compound; symmetry; case; method; result; lab value
CeAuSb2; P4/nmm; -; r²SCAN; net moment 0.2 μB per atom; saturation moment per atom 0.4125 μB (single crystal, in a saturating field, along c, 1.5 K, vibrating sample magnetometry up to 30 T)
Li5Mg4SiAs3; P-42m; -; r²SCAN; volume 19 Å³ per atom; -
Cs2O; Pnma; -; HSE; theoretical band gap 2.0 eV; Cs2O (R-3m): band gap 2.0 eV (n-type)
Rb2PbBr6; Fm-3m; -; r2SCAN+rVV10; volume 34 Å³ per atom; -
Pd4BiSb12; P1; -; r²SCAN; energy of formation -0.2 eV per atom; -
La2Ni2O5; P4/mmm; -; r²SCAN; "density 7.09 g/cm³; energy above competing phases 95 meV/atom; cohesive energy 5.96 eV/atom"; -
CsCl-type ScCo; -; (111) surface plane; r²SCAN; surface energy 2.0 J/m²; -
Cs2NaSbF6; Fm-3m; -; r2SCAN+rVV10; volume 18 Å³ per atom; -
Re2Ni2OsIr; P21/m; -; r²SCAN; energy of formation -0.1 eV per atom; -
Li4MnCrN4; Pmmn; -; r²SCAN; "largest atomic moment 3.49 μB; magnetisation 0.00 T; lead of parallel spins over the best other order -109 meV per magnetic atom"; -
LiAlTiO4; Imma; -; HSE; theoretical least direct gap 4.34 eV; -
Cs2PdSe4; C2/m; -; r2SCAN+rVV10; net moment 0.0 μB per atom; -
AgReO4; I4_1/amd; -; r²SCAN; net moment 0.0 μB per atom; -
OsMoCl8; P2; -; r2SCAN+U; net moment 0.0 μB per atom; -
NO2I; P21/m; -; r2SCAN+D4; energy of formation -0.1 eV per atom; -
LaSbAs; C2/m; -; r2SCAN+rVV10; volume 28 Å³ per atom; -
CaZn2As2; P-3m1; -; r2SCANh; energy of formation -0.8 eV per atom; -
CsScS2; C2/c; -; HSE; volume 37 Å³ per atom; -
RbYS2; R-3m; -; r2SCAN+rVV10; volume 27 Å³ per atom; volume 26.95 Å³/atom (302 K, diffraction)
ordered Sc0.5Al0.5N; R-3m; -; r²SCAN; energy of formation -1.7 eV per atom; -
Bi2TeO6; P2_1/c; -; GGA-PBEsol; density 8.94 g/cm³; -
LiBO2; Pmc2_1; -; HSE; theoretical least direct gap 8.46 eV; LiBO2 (P21/c): optical gap 7.56 eV (vacuum-UV transmission cutoff)
Ni9As; P-1; -; GGA-PBE; energy of formation -0.1 eV per atom; -
vacancy-ordered double perovskite Cs2TeBr6; Fm-3m; -; r2SCAN+rVV10; "density 4.52 g/cm³; energy above competing phases -115 meV/atom; cohesive energy 2.69 eV/atom"; -